First-principles data

1. triclinic HfTiZr2O8 in P-1, (001) biaxial strain, ε = -1.5%: HSE06 calculated band gap 4.07 eV
2. hexagonal HfZr in P-6m2, (0001) biaxial strain, ε = -4.5%: TPSS density of states within about 0.2 eV of the Fermi level 1.000 states/eV per atom, mean Fermi velocity 3.087 10⁵ m/s
3. HfPtSi in F-43m: GW (G0W0@PBE) calculated band gap 1.63 eV
4. orthorhombic Ga3PAs2 in Pmm2, under biaxial strain of +3% in the (100) plane, other dimensions fixed: LDA calculated smallest direct gap 0.151 eV
5. tetragonal MnCo6Pt in P4/mmm, (100) biaxial strain, ε = +1.5%: PBE+rVV10L (remark: doubtful: the average over energy may be far from the value at the Fermi level itself, and can even change the other way) density of states within about 0.2 eV of the Fermi level 1.570 states/eV per atom, spin polarisation near the Fermi level -23.69 %
6. tetragonal La2CoCuSb4 in P-4m2, (001) biaxial strain, ε = +0.75%: PBEsol strain normal to the (001) plane -0.736 %
7. monoclinic Si2GeO6 in C2, (001) biaxial strain, ε = +2.25%: HSE06@PBE calculated smallest direct gap 6.596 eV
8. La2PbSnO6 in R-3: LDA bulk modulus 99 GPa
9. monoclinic Ge4WPbO8 in P2/m: PBE (remark: doubtful: it includes the strain energy of another functional's geometry) energy of formation -1.24 eV/atom
10. tetragonal Cd5Se2Te3 in I-4m2, sheared by +2.4% between the [110] and [001] axes: PBEsol energy relative to the unstrained cell 1.141 meV/atom, shear stress 0.482 GPa
11. cubic CaH2 in Fm-3m: PBEsol density 1.808 g/cm³, mean distance to the nearest neighbour 2.324 Å, lattice constant a 5.368 Å, mean distance from the H site to its 4 nearest neighbours 2.324 Å; vs lab value: CaH2 (Pnma): density 1.9 g/cm³ (298 K)
12. monoclinic LiAsSe2 in C2/m, P-1 before relaxation: HSE06 calculated band gap 0.24 eV; vs lab value: LiAsSe2 (Cc): band gap 1.11 eV (powder)